With PBEsol, we obtain for trigonal TaAlCN (P3m1) a second-order elastic constant C13 of 130.3 GPa, a second-order elastic constant C33 of 350.8 GPa, a second-order elastic constant C44 of 53.01 GPa, a direction-averaged ω_p of 2.915 eV, a Drude ħω_p (ab-plane component) of 3.182 eV and a c-axis Drude plasma frequency of 2.292 eV.
With PET-OMAD-S (machine-learned potential), we obtain for purple gold (AuAl₂) a bulk elastic modulus of 102 GPa.
Calculations on beta-sodium azide (at 5 GPa) with mBJ yield an electron band mass of 1.62 m0.
Calculations on tetragonal TiHfB₂ (P4/mmm) with PBEsol yield a Debye temperature Θ_D from the average sound velocity of 472.4 K.
Calculations on B2 ruthenium monosilicide (-0.75% uniaxial strain along [110]) with PBE (remark: doubtful) yield a DOS within ~0.2 eV of E_F of 0.137 states/eV per atom.
Calculations on tetragonal TaWGe₂Si₂ (P4mm) with PBEsol yield a minimum optical phonon frequency ω_min at the Γ point (imaginary modes negative) of 127.6 cm^-1, a phonon-limited basal-plane resistivity at 300 K of 12.73 uOhm cm, a c-axis resistivity due to electron-phonon scattering at 300 K of 42.48 uOhm cm, an EPC constant λ of 0.199 and an average distance an electron travels between collisions at 300 K of 13.58 nm.
With GW (G0W0@PBE), we obtain for tetragonal SnSi₅ (I-4m2) a calculated band gap of 0.77 eV.
Calculations on orthorhombic CaGe (Cmcm) with WC yield a DOS within ~0.2 eV of E_F of 0.435 states/eV per atom and an average electron speed at the Fermi level of 4.253 10⁵ m/s.
In experiments on BP (F-43m), the volume is 11.68 Å³/atom (diffraction). With LDA, we obtain for zinc-blende boron phosphide (F-43m) a volume per atom of 11.3 A^3/atom.
Calculations on GaB3P4 (P-43m) with PBEsol (remark: doubtful: the gap is so narrow that the bands may be inverted) yield a m_h* (harmonic average over directions) of 0.238 m0.
Calculations on zinc-blende BeS (F-43m) (+2.4% uniaxial strain along [111], other dimensions held) with PBEsol yield an average nearest-neighbor distance ⟨d_NN⟩ of 2.111 Å, a shortest Be–X distance (X in the first shell) of 2.111 Å and a longest Be–neighbour distance in the first coordination sphere of 2.137 Å.
As measured, NbO (Pm-3m) at ambient pressure has a volume of 12.44 Å³/atom (diffraction). With PBEsol, we obtain for cubic niobium monoxide (Pm-3m) (at 3 GPa) a volume per atom of 12.1 A^3/atom.